crystal & symmetry & functional & remark & result & observed \\
\hline
tetragonal InSn3 & I4/mmm, tetragonal & PET-MAD-S 1.6 (machine-learned potential) & doubtful: it relaxed to a cell whose proportions differ from the given one's by over 8% & elastic constant C11 50.10 GPa; elastic constant C12 51.33 GPa; elastic constant C13 41.93 GPa; elastic constant C33 45.53 GPa; elastic constant C44 11.96 GPa & - \\
trigonal ZrVN2 & P3m1, trigonal & HSE06 & doubtful: the result may have an error that comes from the set-up or the analysis & elastic constant C11 -2788 GPa; elastic constant C12 3438 GPa & - \\
tetragonal K2CdSnS4 & I-4, tetragonal & PBEsol & doubtful: the cell is unstable against strain in DFT & elastic constant C11 58.11 GPa; elastic constant C12 21.67 GPa; elastic constant C13 19.27 GPa; elastic constant C33 19.34 GPa; elastic constant C44 9.94 GPa & - \\
cubic YRhPdIn & F-43m, cubic & PET-OMat-S (machine-learned potential) & - & elastic constant C11 110.7 GPa; elastic constant C12 111.5 GPa; elastic constant C44 41.54 GPa & - \\
rhombohedral barium titanate & - & r²SCAN & - & elastic constant C11 260.5 GPa; elastic constant C12 72.51 GPa; elastic constant C13 32.96 GPa; elastic constant C33 240.4 GPa; elastic constant C44 40.72 GPa & - \\
LaIrGe & P63/mmc & PET-OMAD-S (machine-learned potential) & - & elastic constant C11 150.8 GPa; elastic constant C12 166.1 GPa; elastic constant C13 82.32 GPa; elastic constant C33 86.77 GPa; elastic constant C44 15.73 GPa & - \\
KInTe2 & I-42d & PBEsol & doubtful: the cell is unstable against strain in DFT & elastic constant C11 40.96 GPa; elastic constant C12 17.58 GPa; elastic constant C13 12.20 GPa; elastic constant C33 11.83 GPa; elastic constant C44 5.73 GPa & - \\
Fe4Zn3 & I4/mmm & r²SCAN & doubtful & elastic constant C11 137.3 GPa; elastic constant C12 147.7 GPa; elastic constant C13 102.0 GPa; elastic constant C33 163.1 GPa; elastic constant C44 77.70 GPa & - \\
cubic MgPd2Cu & Fm-3m, cubic & EAM (force field) & - & elastic constant C11 124.4 GPa; elastic constant C12 133.5 GPa; elastic constant C44 49.53 GPa & - \\
MnAuAg & I4mm & SevenNet-l3i5 (machine-learned potential) & - & elastic constant C11 86.88 GPa; elastic constant C12 97.05 GPa; elastic constant C13 99.83 GPa; elastic constant C33 160.4 GPa; elastic constant C44 38.03 GPa & - \\
rhombohedral Sn2AsTe & R3m, rhombohedral & PET-MAD-S 1.6 (machine-learned potential) & - & elastic constant C11 62.84 GPa; elastic constant C12 23.31 GPa; elastic constant C13 12.58 GPa; elastic constant C33 30.48 GPa; elastic constant C44 -1.14 GPa & - \\
tetragonal Rb2InBr5 & P4/mmm, tetragonal & B3LYP & - & elastic constant C11 16.53 GPa; elastic constant C12 1.33 GPa; elastic constant C13 3.42 GPa; elastic constant C33 32.13 GPa; elastic constant C44 -1.53 GPa; highest zone-centre vibration of the computed cell 184.1 cm⁻¹ & - \\
tetragonal TiPd2Zn3 & P4mm, tetragonal & MACE-MPA-0 (machine-learned potential) & - & elastic constant C11 107.6 GPa; elastic constant C12 116.0 GPa; elastic constant C13 93.68 GPa; elastic constant C33 146.7 GPa; elastic constant C44 59.34 GPa & - \\
rhombohedral ZnHfN2 & R-3m, rhombohedral & PET-OMAD-S (machine-learned potential) & - & elastic constant C11 289.4 GPa; elastic constant C12 92.20 GPa; elastic constant C13 93.96 GPa; elastic constant C33 500.1 GPa; elastic constant C44 -6.65 GPa & - \\
tetragonal magnesium telluride (MgTe) & P42/mnm, tetragonal & PBEsol & doubtful: the cell is unstable against strain in DFT & elastic constant C11 27.25 GPa; elastic constant C12 35.26 GPa; elastic constant C13 29.64 GPa; elastic constant C33 59.01 GPa; elastic constant C44 9.33 GPa & - \\
tetragonal Mg3Si2 & P43212, tetragonal & PET-MAD-S 1.6 (machine-learned potential) & - & elastic constant C11 52.60 GPa; elastic constant C12 55.08 GPa; elastic constant C13 55.02 GPa; elastic constant C33 91.37 GPa; elastic constant C44 27.80 GPa & - \\
tetragonal Mg2LaZn4 & I4/mmm, tetragonal & SevenNet-l3i5 (machine-learned potential) & - & elastic constant C11 84.90 GPa; elastic constant C12 49.21 GPa; elastic constant C13 32.64 GPa; elastic constant C33 86.31 GPa; elastic constant C44 -14.49 GPa & - \\
rhombohedral lanthanum aluminate & - & PBEsol & doubtful: the cell is unstable against strain in DFT & elastic constant C11 273.8 GPa; elastic constant C12 210.9 GPa; elastic constant C13 97.10 GPa; elastic constant C33 407.6 GPa; elastic constant C44 90.96 GPa & C11 337 GPa (Brillouin scattering and ultrasound), C12 151 GPa (Brillouin scattering and ultrasound), C13 93 GPa (Brillouin scattering and ultrasound), C33 411 GPa (Brillouin scattering and ultrasound), C44 121 GPa (Brillouin scattering and ultrasound) \\
tetragonal NiAg2Al4 & I4mm, tetragonal & PET-OMat-S (machine-learned potential) & doubtful: the cell is unstable against strain in DFT & elastic constant C11 135.9 GPa; elastic constant C12 84.26 GPa; elastic constant C13 80.13 GPa; elastic constant C33 120.5 GPa; elastic constant C44 -117.2 GPa & - \\
Zr3Rh2PdIn3 & P-62m & SevenNet-l3i5 (machine-learned potential) & - & elastic constant C11 123.0 GPa; elastic constant C12 197.2 GPa; elastic constant C13 119.3 GPa; elastic constant C33 128.6 GPa; elastic constant C44 31.28 GPa; highest zone-centre vibration of the computed cell 198.7 cm⁻¹ & - \\
B2 neptunium arsenide & - & r²SCAN & doubtful & elastic constant C11 116.3 GPa; elastic constant C12 58.44 GPa; elastic constant C44 -22.80 GPa & - \\
rhombohedral TiTa3Nb2Ge3 & R3, rhombohedral & PET-OMat-S (machine-learned potential) & - & elastic constant C11 188.7 GPa; elastic constant C12 105.4 GPa; elastic constant C13 119.4 GPa; elastic constant C33 235.1 GPa; elastic constant C44 53.84 GPa & - \\
cubic Sr4As2Te & Fd-3m, cubic & PET-OMAD-S (machine-learned potential) & - & elastic constant C11 28.66 GPa; elastic constant C12 28.44 GPa; elastic constant C44 5.95 GPa & - \\
tetragonal CaZrNb2O8 & I-4m2, tetragonal & SevenNet-l3i5 (machine-learned potential) & - & elastic constant C11 203.0 GPa; elastic constant C12 70.98 GPa; elastic constant C13 79.02 GPa; elastic constant C33 254.8 GPa; elastic constant C44 -7.40 GPa; highest zone-centre vibration of the computed cell 878.2 cm⁻¹ & - \\
hexagonal Sc3Sn2Si3 & P-62m, hexagonal & PET-OMAD-S (machine-learned potential) & - & elastic constant C11 70.17 GPa; elastic constant C12 122.8 GPa; elastic constant C13 47.95 GPa; elastic constant C33 139.2 GPa; elastic constant C44 47.83 GPa; highest zone-centre vibration of the computed cell 327.5 cm⁻¹ & - \\
hexagonal Hf2Mn3Ge & P63/mmc, hexagonal & PBEsol & doubtful: the cell is unstable against strain in DFT & elastic constant C11 153.3 GPa; elastic constant C12 266.3 GPa; elastic constant C13 134.9 GPa; elastic constant C33 345.7 GPa; elastic constant C44 85.92 GPa & - \\
KSrBi & P4/nmm & PBEsol & - & elastic constant C11 27.60 GPa; elastic constant C12 2.75 GPa; elastic constant C13 12.14 GPa; elastic constant C33 26.30 GPa; elastic constant C44 0.24 GPa & - \\
tetragonal KLiCrO4 & I-4, tetragonal & PBEsol & doubtful: the cell is unstable against strain in DFT & elastic constant C11 41.39 GPa; elastic constant C12 20.61 GPa; elastic constant C13 22.94 GPa; elastic constant C33 33.97 GPa; elastic constant C44 -6.59 GPa & - \\
hexagonal NaLiO2 & P-6m2, hexagonal & PBEsol & doubtful & elastic constant C11 -226.2 GPa; elastic constant C12 416.7 GPa & - \\
ZrFe4Ge2 & P42/mnm & MACE-MPA-0 (machine-learned potential) & - & elastic constant C11 168.9 GPa; elastic constant C12 197.3 GPa; elastic constant C13 126.2 GPa; elastic constant C33 204.3 GPa; elastic constant C44 66.31 GPa; highest zone-centre vibration of the computed cell 264.7 cm⁻¹ & - \\
Sr2YSbO6 & R-3 & SevenNet-l3i5+D3(BJ) (machine-learned potential) & doubtful: the cell is unstable against strain in DFT & elastic constant C11 229.1 GPa; elastic constant C12 116.9 GPa; elastic constant C13 84.27 GPa; elastic constant C33 202.1 GPa; elastic constant C44 17.02 GPa & - \\
ScNbGe & P4/nmm & PET-OMAD-S (machine-learned potential) & doubtful: the cell is unstable against strain in DFT & elastic constant C11 104.1 GPa; elastic constant C12 131.9 GPa; elastic constant C13 72.41 GPa; elastic constant C33 208.9 GPa; elastic constant C44 57.01 GPa & - \\